| Compound | Symmetry | System | observed | Functional | Result |
|---|---|---|---|---|---|
| α-Sn | Fd-3m | - | volume = 34.19 Å³/atom (diffraction) | PW91 | average volume per atom 36.4 Å3/atom |
| FePd2AuGe2 | Pnma, orthorhombic | - | - | PBE | maximum site-projected spin moment 2.430 μ_B |
| Sn2SiGeO8 | Pmmm, orthorhombic | +1% strain along [100], no Poisson relaxation | - | PBEsol | calculated band gap E_g 0.91 eV |
| ZnSnO3 | R3c | +1% biaxial strain in the (0001) plane | unstrained ZnSnO3 (R3c): band gap = 3.4 eV | HSE06@PBE | calculated band gap E_g 2.62 eV |